In2Al2Se3Te3 in Pm, sheet, 2 layers by PBE+D4 → calculated energy band gap 0.00 eV
SnSeO4 in Pnma by DFT (PBEsol) → formation energy from the elements -0.92 eV/atom
SmScIr4 in F-43m by revPBE → maximum local spin moment 5.792 μB
LaYCl6 in P-6 by PET-OMat-S+D3(BJ) (machine-learned potential) → shear modulus (VRH average) 20.11 GPa, aggregate Young's modulus Y (VRH) 51.22 GPa, highest Gamma-point phonon wavenumber of the calculated cell 261.2 cm⁻¹, Poisson's ratio ν_H in the Hill approximation 0.273, isotropic aggregate V_P 4.168 km/s, transverse elastic wave velocity in the polycrystal 2.328 km/s
AlGa3O6 in R3 by DFT (PBEsol) → formation energy from the elements -2.21 eV/atom
Sr2TeSe in P4/mmm by PBE0@PBE → calculated energy band gap 3.33 eV
boron nitride in Fmm2, sheet, N = 2 layers by rev-vdW-DF2 → IP 5.92 eV
CdSe in Fm-3m, (001) surface, 14.2 Å film by AM05 → work function φ 4.87 eV
Al12P10SbAs in Amm2 by DFT (PBE) → calculated energy band gap 0.91 eV
HZO in P21/m, (010) slab, t_film = 3.6 Å by DFT (PBE) → surface energy per unit area 0.81 J m⁻²
Cu2NCl in C2 by revPBE (remark: doubtful) → DOS within ~0.2 eV of E_F 0.186 states/eV per atom
aluminum oxide in R-3 by r2SCAN meta-GGA → calculated largest gap near E_F 6.905 eV, calculated electronic gap between occupied and empty levels 6.905 eV; vs lab value: Al2O3 (phase not stated): band gap 9.0 eV (bulk)
CsKB6H6 in F-43m by DFT (PBEsol) → isotropic aggregate V_P 3.269 km/s, transverse elastic wave velocity in the polycrystal 1.643 km/s, Debye temperature Θ_D from the average sound velocity 229.9 K
CrB-type CaSi in Cmcm, (001) surface, 11.7 Å film by DFT (PBE) → surface energy per unit area 0.76 J m⁻²
Fe2CoNi in P4/mmm, (110) surface, 4.1 Å film by BLYP → work function φ 4.22 eV
beta-indium monoselenide, sheet, N = 3 layers by HSE06@PBE → calculated energy band gap 1.48 eV; vs lab value: bulk InSe (P63/mmc): band gap 1.34 eV (12 K, photoluminescence)
C40 vanadium disilicide by MACE-MPA-0 (machine-learned potential) → cell volume per atom 12.6 Å³/atom; vs lab value: volume 12.82 Å³/atom (diffraction)
TaNb2CN2 in Immm, (001) slab, t_film = 4.7 Å by DFT (PBEsol) → mean NN distance 2.132 angstrom, z_max − z_min of the slab's atomic positions 3.013 angstrom, min. internuclear distance 2.095 angstrom
Mg2ZnO3 in Immm, (001) surface, 18.1 Å film by HSE06 hybrid DFT → IP 5.47 eV
Ge5SiN8 in Pm, carbon substitutional on nitrogen (CN) (site 2 of 8), on 1 of 16 sublattice sites by PBE0@PBE (remark: doubtful) → calculated largest gap near E_F 2.429 eV
SnSSe in C2/m, sheet, N = 3 layers by HSE06@PBE → E_vac − E_CBM 5.12 eV
zinc-blende ZnS in F-43m, (110) surface, 9.5 Å film by PBE0@PBE → calculated lowest direct band-gap energy E_dir 4.287 eV; vs lab value: bulk ZnS (β, F-43m): band gap 3.54 eV (300 K)
Si3P4 in I-43d by DFT (PBEsol) → DOS within ~0.4 eV of E_F 0.280 states/eV per atom
α-cristobalite silica, (100) slab, t_film = 5.1 Å by DFT (PBE) → calculated lowest direct band-gap energy E_dir 5.743 eV; vs lab value: bulk SiO2 (P42/mnm): optical gap 8.75 eV (single crystal, 290 K, optical absorption threshold)
palladium silicide in P31m, neutral antisite palladium on the silicon sublattice (PdSi) (site 1 of 2), Si-rich limit, 27-atom supercell by DFT (PBE) (remark: doubtful: it includes the strain energy of another functional's geometry) → E_form 3.36 eV
VMoS2Se2 in P-6m2 by PBE+D3(BJ) → DOS within ~0.4 eV of E_F 0.272 states/eV per atom, DOS spin polarization near E_F -9.96 %, maximum local spin moment 0.749 μB
Hf2SiGeO8 in Immm by DFT (PBEsol) → mass per unit volume 7.719 g/cm^3, mean NN distance 1.869 angstrom, length of lattice vector a 5.996 angstrom, cell length b 6.417 angstrom, c lattice constant 6.550 angstrom, average distance d_avg from Si to the 6 nearest atoms 1.835 angstrom
magnesium bromide in C2/m by DFT-LDA → calculated energy band gap 4.04 eV; vs lab value: MgBr2 (P-3m1): band gap 8.2 eV
Li3Cl2I in I4/mmm, (100) slab, t_film = 3.9 Å by HSE06 hybrid DFT → E_vac − E_CBM 1.70 eV
ilmenite-type LiNbO3 in R-3 by PET-OMAD-S (machine-learned potential) → elastic stiffness c44 20.87 GPa, Poisson's ratio ν_H in the Hill approximation 0.310, isotropic aggregate V_P 5.468 km/s, transverse elastic wave velocity in the polycrystal 2.870 km/s, Debye temperature Θ_D from the average sound velocity 429.3 K; vs lab value: LiNbO3 (R3c): Poisson's ratio 0.25, longitudinal speed of sound 6570 m/s, transverse speed of sound 3600 m/s, or 3.6 km/s (single crystal, quasi-shear wave, about 5 deg from Z axis in Y-Z plane), Debye temperature 571 K (from elastic constants, niobium-rich crystal)
LuAl3N4 in P3m1, cadmium substitutional on aluminum (CdAl) (site 3 of 3), dopant: Cd, 16.7% by PBEsol+D3 (remark: doubtful: the moment doesn't fit the electron count, so bands are partly filled on this k-mesh) → total spin moment m_s of the cell 0.802 μB, maximum local spin moment 0.657 μB
MnCoSi in Pnma, (100) surface, 11.2 Å film by DFT (PBEsol) → DOS within ~0.2 eV of E_F 0.646 states/eV per atom, DOS spin polarization near E_F -13.54 %, maximum local spin moment 3.273 μB